ordered SrNiSn0.5Si1.5 (space group Cm), uniaxial strain ε = -0.75% along [100] by HISS => theoretical band gap 0.00 eV
TaCr2CN2 (space group P3m1) by PBEsol => energy of formation -0.60 eV/atom
C5H11NO5 (space group Cc), at a pressure of 4 GPa by rev-vdW-DF2 => theoretical band gap 4.88 eV
W2CoNiSi2 (space group R-3m) by HSE03 => theoretical band gap 0.00 eV
AgAuGa2Se4 (space group I-4) by r2SCAN => theoretical band gap 0.21 eV
Ba2OTe (space group P4/nmm), ε_biax = -3% in the (001) plane by optB86b-vdW => theoretical smallest direct gap 1.712 eV; vs experiment: Ba2OTe (P4/nmm): optical gap 2.93 eV (for light polarised perpendicular to c, at an unstated temperature, by optical absorption, on a thin flake of a single crystal)
CaNiCl6 (space group R-3) by PBEsol => lowest optical phonon at the zone centre (negative if imaginary) 90.26 cm⁻¹
ordered PbS0.2Se0.8 (space group I4/m) by LDA (remark: doubtful: the gap is so narrow that the bands may be inverted) => mean electron mass 0.11 m_e
CsSr2BiO5 (space group Immm) by PBEsol (remark: doubtful) => hole mass (harmonic mean over directions) 1.754 m_e
NaLi2MoF6 (space group R-3) by r2SCAN => energy of formation -2.94 eV/atom
ilmenite NiTiO3 (space group R-3), R-3 order with 25% unlike pairs by PBEsol+U => net moment 0.40 μB/atom; vs experiment: NiTiO3 (R-3): saturation moment per atom 0.446 μB (in a saturating field, 1.5 K, pulsed-field magnetisation)
ordered LiIn0.5Ga0.5Te2 (space group I-42m) by r2SCAN => theoretical band gap 1.19 eV
La2Sc3LuO9 (space group P3m1) by r2SCAN => mean electron mass 1.63 m_e
Li2MgCl2Br2 (space group Cmmm) by HSE06 (remark: doubtful) => hole mass (harmonic mean over directions) 1.099 m_e
ordered ZrNBr0.25Cl0.25I0.5 (space group Ama2) by SOGGA (remark: doubtful: it includes the strain energy of another functional's geometry) => energy of formation -1.70 eV/atom
ordered Mg0.25Zn0.75Se (space group P3m1) by PET-OMat-S (machine-learned potential) => lowest optical phonon at the zone centre (negative if imaginary) 40.53 cm⁻¹